According to DFT (PBEsol), GaAlO3 in Cm (+2% biaxial strain in the (001) plane, other dimensions held) has an energy relative to the unstrained cell of 9.596 meV/atom and a mean in-plane stress, positive in tension of 7.877 GPa. According to PBE0@PBE, Ga4AlAs5 in Cm (+1% uniaxial strain along [010]) has a calculated band gap of 1.58 eV. Measurements on Al0.2Ga0.8As (alloy, F-43m) find a band gap of 1.7 eV (film, host layers of quantum well solar cell). According to MACE-MPA-0+D3(BJ) (machine-learned potential), PbSrTi2O6 in P4/mmm has a volume of 12.2 Å³ per atom. At the GW (G₀W₀@LDA) level, tetragonal BiOI in P4/nmm shows a calculated smallest direct gap of 2.845 eV. Measurements on BiOI (P4/nmm) find a smallest direct gap of 1.94 eV (298 K, optical absorption). According to PBE+U, GdMn3Pb2 in P6/mmm has a volume of 21.6 Å³ per atom. According to r2SCAN meta-GGA, Hf2TiVO8 in P2 has a volume of 12.5 Å³ per atom. At the HSE06@PBE level, Ca2F3Cl in R3m (at 4 GPa) shows a calculated smallest direct gap of 7.686 eV. According to revPBE, Be3VO4 in Pm-3m has a magnetic moment of 0.00 μB per atom. At the WC level, Mo5S4Se6 in P-3m1 (remark: doubtful: it includes the strain energy of another functional's geometry) shows a formation energy of -0.57 eV per atom. According to PET-OMAD-S (machine-learned potential), NaAgSc2Te4 in P4/mmm has a bulk modulus of 55 GPa. According to PBE+D3(BJ), In3GaTe4 in P3m1 (+2% biaxial strain in the (0001) plane) has an energy relative to the unstrained cell of 4.676 meV/atom and a mean in-plane stress, positive in tension of 1.103 GPa. At the r2SCAN meta-GGA level, ZrNi6Si6 in P6/mmm shows a density of 6.458 g/cm³, a mean distance to the nearest neighbour of 2.368 Å, a lattice constant a of 4.914 Å, a lattice constant c of 7.524 Å and a mean distance from the Ni site to its 10 nearest neighbours of 2.436 Å. According to PBE+U, K3V3C2O12 in P31m has a magnetic moment of 0.10 μB per atom. At the DFT (PBEsol) level, alpha-cristobalite-like CO2 (at 4 GPa) shows a lattice constant a of 3.997 Å, a lattice constant c of 5.522 Å, a density of 3.313 g/cm³, a mean distance to the nearest neighbour of 1.372 Å and a shortest distance from C to another atom of 1.372 Å. When CO2 (solid, Pa-3) at ambient pressure is measured, the density is 1530 kg/m³ (194 K). At the DFT (PBE) level, RuNiGaAl in P4mm shows a density of states within about 0.2 eV of the Fermi level of 0.345 states/eV per atom and a mean Fermi velocity of 5.315 10⁵ m/s. According to DFT (PBE), Sr5Ag4Al in P4/mmm has a density of states within about 0.2 eV of the Fermi level of 0.817 states/eV per atom. At the PBE+D3(BJ) level, ScAuH2F2 in R3m (at 1.5 GPa) shows a lattice constant a of 3.282 Å, a lattice constant c of 25.00 Å, a density of 6.023 g/cm³, a mean distance to the nearest neighbour of 1.921 Å, a shortest distance from F to its first shell of neighbours of 1.831 Å and a longest distance from F to its first shell of neighbours of 2.337 Å. According to DFT-LDA, Cd2PF in R-3m (at 2.5 GPa) (remark: doubtful) has a volume of 15.2 Å³ per atom. According to vdW-DF-cx, CoNi3 in Cmmm (-2% biaxial strain in the (001) plane) has a density of states within about 0.2 eV of the Fermi level of 1.368 states/eV per atom, a mean Fermi velocity of 2.423 10⁵ m/s, a spin polarisation near the Fermi level of -77.60 % and a largest spin moment on one atom of 1.618 μB. As measured, unstrained CoNi3 (Fm-3m) has an ordered moment of 1.9 μB (for Co, neutron diffraction). At the DFT-LDA level, Ti3Nb3C2N4 in P3m1 shows a volume of 9.9 Å³ per atom. According to DFT (PBEsol), spinel Zr3N4 has a volume of 13.4 Å³ per atom. When Zr3N4 (I-43d) is measured, the volume is 10.94 Å³/atom (diffraction). At the PET-OMat-S (machine-learned potential) level, CsSrAl7Ge in P4mm shows a volume of 23.6 Å³ per atom. According to r2SCAN+D3(BJ), Hg3SO6 in P3_121 (-1.2% biaxial strain in the (0001) plane) has a hole mass (harmonic mean over directions) of 1.572 m_e, an energy relative to the unstrained cell of 2.681 meV/atom and a mean in-plane stress, positive in tension of -2.261 GPa. At the PBE+D3(BJ) level, AlCl3 in P321 (remark: doubtful: it includes the strain energy of another functional's geometry) shows an energy relative to the R-3c structure of 93.97 meV/atom. At the PET-OMat-S (machine-learned potential) level, In2GaAs3 in I-4m2 shows a volume of 27.7 Å³ per atom. At the PBE+D3(BJ) level, CuGaCl4 in P2/m (on the lattice of CuGaBr4) shows a calculated smallest direct gap of 0.498 eV. According to DFT (PBEsol), Co2Pd3Ni3Ge8 in Pm (+1.6% biaxial strain in the (100) plane) has a density of states within about 0.4 eV of the Fermi level of 0.404 states/eV per atom. According to DFT (PBEsol), HfZrTi2O8 in Cm (+3.38% shear strain between [010] and [100]) has a calculated smallest direct gap of 3.012 eV. According to DFT (PBEsol), Ru5Cu2Al3 in P2/m (at 15 GPa) has a lattice constant a of 6.478 Å, a lattice constant b of 2.904 Å, a lattice constant c of 6.491 Å, a density of 9.699 g/cm³, a mean distance to the nearest neighbour of 2.499 Å and a shortest distance from Ru to its first shell of neighbours of 2.494 Å. According to SevenNet-l3i5 (machine-learned potential), TiCuPtAl in P4mm has a shear modulus (Hill average) of 23.40 GPa, a Young's modulus (Hill average) of 66.32 GPa, an elastic constant C11 of 133.1 GPa, an elastic constant C12 of 128.2 GPa, an elastic constant C13 of 130.8 GPa and an elastic constant C33 of 179.4 GPa. At the PET-MAD-S 1.6 (machine-learned potential) level, Ta4Nb3C7 in R-3m (-1.5% biaxial strain in the (0001) plane) shows a volume of 11.0 Å³ per atom. According to DFT (PBEsol), MgSiO3 in C2/m (+1.5% biaxial strain in the (001) plane) has a calculated band gap of 4.28 eV. As measured, unstrained MgSiO3 (enstatite, Pbca) has a band gap of 8.8 eV (300 K, normal-incidence specular reflectance).